Computed values

Task: estimate the PBE result for trigonal SiSSe in #156 (at the lattice parameters of GeSSe).
Answer: calculated bandgap 0.58 eV

Task: estimate the PBE+D3(BJ) result for triclinic MoTe$_{4}$Br in #2 (at 2 GPa).
Answer: calculated minimum vertical band gap 0.600 eV

Q: What does MACE-MPA-0+D3(BJ) (machine-learned potential) give for monoclinic PbGeSi$_{2}$O$_{8}$ in #5?
A: The mean atomic volume is 14.9 Å³/atom.

Task: estimate the PBE+U result for V4Mn3AgO12 in C2/m.
Answer: maximum atom-resolved spin moment 4.060 μB

Task: estimate the r2SCAN result for trigonal MgZnSe$_{2}$ in #156 (+1% uniaxial deformation along [1$\bar{1}$00]).
Answer: mean atomic volume 24.6 Å³/atom

Q: What does r²SCAN+D3(BJ) give for monoclinic SbGaAs$_{2}$ in #8 (remark: doubtful: the gap is so narrow that the bands may be crossed or inverted)?
A: The calculated bandgap is 0.12 eV.

Q: What does LDA give for a 2D sheet of HfNbSeSTe$_{2}$ (uniaxially strained in-plane by +4.8%, normal to a shortest lattice vector)?
A: The WF is 5.01 eV.

Task: estimate the PBE result for Mg6SiSnGe in Imm2 (+2.4% biaxial strain in the (010) plane, other dimensions held).
Answer: strain energy 8.648 meV atom⁻¹ and mean in-plane stress σ$_{∥}$ (positive = tensile) 2.560 GPa

Task: estimate the MACE-MPA-0 (machine-learned potential) result for Mn2SeSO8 in Amm2.
Answer: Voigt–Reuss–Hill shear modulus 29.22 GPa, Hill-averaged Young's modulus 75.44 GPa, Voigt-Reuss-Hill Poisson ratio ν$_{VRH}$ 0.291, polycrystalline P-wave velocity 5.273 km s⁻¹, transverse elastic wave velocity in the polycrystal 2.863 km s⁻¹ and elastic-constant Debye temperature T$_{D}$ 398.9 K

Task: estimate the PBEsol result for CuAu-ordered copper indium diselenide (biaxial ε$_{∥}$ = -1%, (001) plane).
Answer: strain energy 1.048 meV atom⁻¹ and mean in-plane stress σ$_{∥}$ (positive = tensile) -0.660 GPa

Q: What does PBEsol give for tetragonal SiGe$_{3}$ in #115 (biaxial ε$_{∥}$ = +1.2%, (001) plane)?
A: The strain energy is 2.709 meV atom⁻¹ and the mean in-plane stress σ$_{∥}$ (positive = tensile) is 1.608 GPa.

Q: What does PBE give for BC8 tin (at 2.5 GPa)?
A: The mean atomic volume is 31.3 Å³/atom.
In experiments on Sn (I41/amd) at ambient pressure, the volume is 27.05 Å³/atom (diffraction).